Computed values

- Cd2PI, sheet: PBE+D3(BJ) (remark: doubtful: it includes the strain energy of another functional's geometry) formation energy -0.20 eV/atom
- Cd2HfSnO6 in P4/m: MACE-MPA-0 (machine-learned potential) (remark: without LO-TO splitting) highest zone-center phonon frequency 718 cm-1
- ZnO (zinc monoxide): DFT (LDA) shear modulus (Hill average) 40.50 GPa, Young's modulus (Hill average) 111.9 GPa, elastic constant C11 214.7 GPa, elastic constant C12 136.0 GPa, elastic constant C13 121.7 GPa; vs expt.: shear modulus 45 GPa (hexagonal, 293 K, polycrystal average from single-crystal data), Young's modulus 124 GPa (298 K), C11 210 GPa (single crystal), C12 117.7 GPa (wurtzite, 298 K), C13 104 GPa (zincite, single crystal, 298 K)
- Mn2CoNi5 in Pmmm: DFT-PBEsol lattice constant a 3.475 Å, lattice constant b 3.533 Å, lattice constant c 6.952 Å, density 8.994 g/cm³, mean distance to the nearest neighbour 2.454 Å
- TaNbMoP3 in Amm2: DFT-PBEsol density of states within about 0.4 eV of the Fermi level 0.349 states/eV per atom
- InGaAlSb3 in Pmm2: PET-OMat-S (machine-learned potential) volume 32.2 Å³/atom
- AlAs (aluminium arsenide), -0.75% uniaxial strain along [111]: DFT-PBE volume 23.5 Å³/atom; vs expt.: unstrained AlAs (F-43m): volume 22.67 Å³/atom (diffraction)
- tin tungsten oxide (SnWO5) in Cc, -1% uniaxial strain along [010]: AM05 (remark: doubtful) hole mass (harmonic mean over directions) 8.943 m_e
- cadmium manganese zinc selenide (CdMn2ZnSe4) in Pm: DFT-PBE largest spin moment on one atom 4.096 μB
- YAlO3 (yttrium monoaluminate) in R3m: SevenNet-0 (machine-learned potential) volume 12.1 Å³/atom; vs expt.: YAlO3 (P63/mmc): volume 12.34 Å³/atom (diffraction)
- ordered Ge1.5Si1.5N4 in Cc: PET-OMAD-S (machine-learned potential) volume 11.4 Å³/atom
- GeSnO2 in Imma: DFT-PBE mean electron effective mass 0.36 m_e
- CsAsF6 (caesium hexafluoroarsenate) in R-3, on the lattice of CsSbF6: PBE0 theoretical smallest direct gap 7.995 eV
- Mn-Ni compound MnNi in R-3m, on the lattice of RuNi: DFT-PBE theoretical band gap 0.00 eV; vs expt.: unstrained MnNi (L1_0, P4/mmm): band gap 0 eV (a metal, no gap)
- Zr2Hf3N5 in I4/mmm: DFT-PBEsol formation energy -1.98 eV/atom
- potassium iron nickel fluoride (K4FeNi3F12) in Cmmm: DFT-r2SCAN largest spin moment on one atom 3.710 μB